Calculated properties

Formula	Space group	observed	Method	Result
Ag3Na3O2I2	P-4m2	-	MACE-MPA-0 (machine-learned potential)	shear modulus (Hill average) 17.35 GPa; Young's modulus (Hill average) 45.78 GPa; elastic constant C11 59.93 GPa; elastic constant C12 33.24 GPa; elastic constant C13 32.59 GPa; elastic constant C33 62.87 GPa
Zn5Cd3S8	P3m1	-	PET-MAD-S 1.6 (machine-learned potential)	shear modulus (Hill average) 23.86 GPa; Young's modulus (Hill average) 64.04 GPa; elastic constant C11 98.85 GPa; elastic constant C12 51.57 GPa; elastic constant C13 44.87 GPa; elastic constant C33 128.6 GPa
monoclinic HfO2	P21/c	shear modulus 109.2 GPa (powder, sonic resonance at room temperature), Young's modulus 246 GPa (monoclinic, ceramic, 298 K); HfO2 (phase not stated): Poisson's ratio 0.25 (bulk value)	DFT-PBE	shear modulus (Hill average) 98.80 GPa; Young's modulus (Hill average) 255.2 GPa; Poisson's ratio (Hill average) 0.292; longitudinal speed of sound in a polycrystal 5.801 km/s; transverse speed of sound in a polycrystal 3.146 km/s
Ti2ZrPb3O9	Pmm2	-	DFT-PBEsol	shear modulus (Hill average) 41.98 GPa; Young's modulus (Hill average) 110.3 GPa